DFT results

formula, symmetry, case, theory, result, lab value
BaSrTe2, R3m, "Sb replacing Te (Sb_Te) (site 2 of 2), 1 of 14 replaced", DFT (r2SCAN), lattice constant a 4.757 Å; lattice constant c 25.08 Å; mean distance from the doped site to its 6 nearest neighbours 3.490 Å; change in volume per atom 0.245 %, -
Cd5ZnS2Se4, Cm, "Sb replacing Se (Sb_Se) (site 3 of 4), 1 of 12 replaced", DFT (r2SCAN), lattice constant a 15.80 Å; lattice constant b 4.156 Å; lattice constant c 10.18 Å; mean distance from the doped site to its 4 nearest neighbours 2.707 Å; change in volume per atom 1.023 %, -
Co2ZrSi2, I4/mmm, "As replacing Si (As_Si), 1 of 10 replaced", DFT (r2SCAN), lattice constant a 3.721 Å; lattice constant c 9.656 Å; mean distance from the doped site to its 5 nearest neighbours 2.303 Å; change in volume per atom 0.644 %, -
SrLaNi10, Pmmm, -, DFT-PBEsol, lattice constant a 3.899 Å; lattice constant b 4.944 Å; lattice constant c 8.557 Å, -
TaMoN, P4/nmm, -, DFT (r2SCAN), lattice constant a 3.077 Å; lattice constant c 7.812 Å; density 13.06 g/cm³; mean distance to the nearest neighbour 2.192 Å; shortest distance between two atoms 2.186 Å, "a = 3.081, c = 7.8 Å (diffraction)"
potassium hexabromoosmate, I4/m, "Fe replacing Os (Fe_Os), 1 of 4 replaced", DFT (r2SCAN), lattice constant a 7.250 Å; lattice constant c 10.68 Å; mean distance from the doped site to its 6 nearest neighbours 2.556 Å; change in volume per atom 0.908 %, -
Sn4Ge3Si3, Cm, "Pb replacing Ge (Pb_Ge) (site 1 of 3), 1 of 9 replaced", DFT-PBEsol, lattice constant a 7.319 Å; lattice constant b 4.230 Å; lattice constant c 17.57 Å; mean distance from the doped site to its 4 nearest neighbours 2.751 Å; change in volume per atom 2.057 %, -
Li3CeAs2, P-3m1, -, DFT-PBEsol, lattice constant a 4.239 Å; lattice constant c 6.856 Å; density 4.838 g/cm³; mean distance to the nearest neighbour 2.635 Å; mean distance from As to its 10 nearest neighbours 2.823 Å, -